Computed values

* Fe2S3 (space group R-3c), uniaxially strained by -1.5% along [0001]: GGA-PBEsol average volume per atom 13.0 Å³ per atom
* Sn5AlCr6Zr (space group P-6m2): GGA-PBE average volume per atom 16.7 Å³ per atom
* cubic perovskite LaScO3 (space group Pm-3m): GGA-PBE average volume per atom 13.5 Å³ per atom; vs experiment: LaScO3 (Pnma): volume 13.31 Å³/atom (diffraction)
* LaSrRbTeO6 (space group F-43m), pressure: 4.5 GPa: PET-OMat-S (machine-learned potential) average volume per atom 15.5 Å³ per atom
* Al4TaTi (space group Amm2), +2% (010) biaxial strain: GGA-PBE average volume per atom 16.5 Å³ per atom
* NiVSi (space group F-43m): PET-OMat-S (machine-learned potential) average volume per atom 13.6 Å³ per atom
* rock-salt LaSe (space group Fm-3m): r²SCAN average volume per atom 28.4 Å³ per atom; vs experiment: volume 27.65 Å³/atom (diffraction)
* InLiS2 (space group P3m1): GGA-PBE average volume per atom 24.2 Å³ per atom; vs experiment: InLiS2 (Pna21): volume 22.43 Å³/atom (diffraction)